DFT results

crystal  symmetry  case  measured  functional  average volume per atom [Å³ per atom]
V2ZrS5Te  P3m1  -  -  HSE06+D3(BJ)  19.1
Au8WTa  Cmmm, #65  -  -  PET-MAD-S 1.6 (machine-learned potential)  17.4
K4H2ClBr  P2/m, #10  +1.5% isotropic strain within the (001) plane  -  r²SCAN+D4  28.6
YAl3C3  P63/mmc  -  -  DFT-r2SCAN  12.5
AlIr2VY  I-4m2, #119  -  -  BEEF-vdW  18.1
Pd3Pt6ScY2  C2/m, #12  -  -  optB88-vdW  17.1
scandium(III) selenide  Immm, #71  uniaxial strain ∥ [010]: -0.5%  -  LAK  25.3
Ga2Ge2O7  C2/m, #12  -  -  DFT-r2SCAN  11.2
Ni2Gd2Si5Ge  Amm2, #38  -  -  DFT-HSE06  16.2
GaAl3C2O2  Fmm2, #42  -  -  DFT-HSE06  11.4
Ta3NbCo4Ge4  P-43m  -  -  SevenNet-0 (machine-learned potential)  15.9
zincblende zinc selenide  F-43m, #216  -  volume = 22.55 Å³/atom (diffraction)  Stillinger-Weber (force field)  22.8
Au2B  P63/mmc, #194  -  -  DFT (LDA)  13.7
Zn4TiZr  Pmmm, #47  -  -  r²SCAN+D3(BJ)  15.6
Ru2ZrGe  Fm-3m, #225  -  -  DFT-HSE06  15.0
Zn2OS  I-42d  -  -  DFT-r2SCAN  15.3